Calculated properties

Compound  Space group  Functional  Vickers hardness (empirical model) [GPa]  Longitudinal sound speed in the polycrystalline material [km/s]  Transverse sound velocity v_t of the polycrystalline aggregate [km/s]  Debye temperature from elastic constants [K]  measured
β-GaN  -  SevenNet-0 (machine-learned potential)  12.84  7.081  3.790  554.5  Knoop hardness 1830 kgf/mm², or 17.95 GPa (zincblende); GaN (P63mc): longitudinal speed of sound 7.799 km/s (single crystal, average of measured single-crystal elastic constants), transverse speed of sound 4.44 km/s (from the single-crystal elastic constants), Debye temperature 600 K (298 K)
diamond-cubic Ge  Fd-3m  Tersoff (force field)  8.746  5.359  3.296  382.9  Vickers hardness 780 kgf/mm², or 7.65 GPa (diamond), longitudinal speed of sound 5.295 km/s (cubic, 0 K), transverse speed of sound 3.18 km/s (298 K, quasi-isotropic), Debye temperature 360 K (diamond, mean value)
B4As3N  P-43m  PBEsol  22.36  8.460  5.375  781.4  -
monoclinic ordered AlP0.625As0.375  Pm  PBEsol  6.549  6.923  3.867  462.3  -
diamond (C)  -  GFN1-xTB (tight binding)  76.75  18.36  11.91  2195  microindentation hardness 8000 kgf/mm² (diamond, 50 g load), longitudinal speed of sound 17.5 km/s (diamond), transverse speed of sound 12.3 km/s (diamond, derived from measured elastic constants), Debye temperature 1860 K (diamond, approximate value)
zincblende Sn0.5Ge0.5  -  PET-OMat-S (machine-learned potential)  4.076  3.870  2.258  240.0  -